Within GW (G0W0@PBEsol), cubic perovskite BaZrO3 ((001) plane strained biaxially by -1.5%) is found to have a calculated minimum vertical band gap of 4.919 eV. When unstrained BaZrO3 (cubic perovskite, Pm-3m) is measured, the smallest direct gap is 5.3 eV (Gamma-Gamma).
In2GaAl2N5 (R3m) (-1.2% biaxial strain in the (0001) plane) was studied in GGA-PBEsol, where its unit cell dimension a equals 3.237 angstrom, its lattice parameter c equals 40.84 angstrom, its mass density equals 5.690 g/cc, its mean nearest-neighbor separation equals 1.937 angstrom, its min. Al–1NN distance equals 1.860 angstrom and its distance from Al to its farthest first-shell neighbor equals 1.954 angstrom.
Within MACE-MPA-0 (machine-learned potential), SrPbSi2O6 (P4/mmm, tetragonal) is found to have a volume of 10.3 Å³/atom.
LiAg3Cl4 (C2/m, monoclinic) ((001) plane strained biaxially by +1.5%) was studied in GGA-PBEsol, where its m_e* equals 0.30 m_0.
Within PBEsol+D3(BJ), CdF2 (P6222, hexagonal) (remark: doubtful: it relaxed to a cell whose proportions differ from the given one's by over 8%) is found to have a volume of 30.0 Å³/atom. Experiment gives CdF2 (Fm-3m) a volume of 13.03 Å³/atom (diffraction).
V7Ni6C8 (P6/m, hexagonal) was studied in GGA-PBE, where its total magnetic moment per atom equals 0.13 μ_B/atom.
HfZr2GeO8 (Pmm2, orthorhombic) was studied in GGA-PBEsol, where its formation enthalpy equals -2.99 eV per atom.
Within GGA-PBE, Ge2Si (Pm, monoclinic) is found to have a volume of 22.7 Å³/atom.
Within GGA-PBEsol, ZnSiN2 (P3m1, trigonal) (remark: without LO-TO splitting) is found to have a maximum zone-center phonon frequency (no LO-TO splitting) of 999 1/cm.
SiBr4 (P21/c, monoclinic) (external pressure of 1.5 GPa) was studied in PBE0@PBE, where its calculated bandgap equals 6.14 eV.
Within PBE+D3, rock-salt MgO (external pressure of 3 GPa) is found to have a calculated bandgap of 4.89 eV. Experiment gives MgO (magnesia, Fm-3m) at ambient pressure a band gap of 7.8 eV.
Within GGA-PBE, Sr2VNbO6 (P4/mmm, tetragonal) ((001)-plane biaxial strain: -2.25%, cell clamped out of plane) is found to have a total magnetic moment per atom of 0.16 μ_B/atom.
Li2PbSiO4 (Pmmm) was studied in r²SCAN, where its density of states within about 0.2 eV of the Fermi energy equals 0.071 states/eV per atom.
CsSrBr3 (Pnma, orthorhombic) (-1.5% axial strain in the [010] direction) was studied in GGA-PBEsol, where its distance from Br to its farthest first-shell neighbor equals 3.019 angstrom and its mean transverse strain ε_trans equals 0.432 %.
Within r²SCAN, trirutile FeTa2O6 (ISPIN = 1) (remark: doubtful) is found to have an energy relative to the ferromagnetically initialized state of 1255 meV per Fe atom.
Within HSE, a 2D sheet of Sc3SbTe6 (remark: doubtful) is found to have a valence band maximum below the vacuum level of 6.06 eV.
Within GGA-PBE, Sr2ZrTiO6 (Fm-3m, cubic) (remark: doubtful: it includes the strain energy of another functional's geometry) is found to have a formation enthalpy of -3.17 eV per atom.
GaAlNP (Cm, monoclinic) was studied in SCAN (remark: doubtful: it includes the strain energy of another functional's geometry), where its formation enthalpy equals -0.66 eV per atom.
NaLaZn2Cd2P4 (Pm, monoclinic) (+3% axial strain in the [010] direction) was studied in HSE06@PBE, where its calculated minimum vertical band gap equals 1.108 eV.
Within GGA-PBEsol, Sn2Ge3S2Te3 (Cm, monoclinic) (-2.4% [010] uniaxial strain, lateral dimensions fixed) is found to have an E_strained − E_unstrained of 4.933 meV atom⁻¹ and an axial stress under uniaxial loading (tensile positive) of -2.538 GPa.
Within GGA-PBEsol, PbGe (P-3m1) is found to have a volume of 31.5 Å³/atom.
Within GGA-PBEsol, hexagonal diamond (C) is found to have a m_e* of 0.37 m_0. Experiment gives C (diamond, Fd-3m) an electron mass of 0.386 m_e (single crystal, conductivity, time-resolved cyclotron resonance).
Within GGA-PBEsol, Cs2PbSnBr6 (P4/mmm, tetragonal) (P4/mmm site ordering, fraction of unlike pairs = 67%) is found to have a calculated bandgap of 0.71 eV.
Within LDA, LaVO3 (Pm-3m, cubic) (at the lattice parameters of NdVO3) (remark: doubtful) is found to have a total magnetic moment per atom of 0.00 μ_B/atom.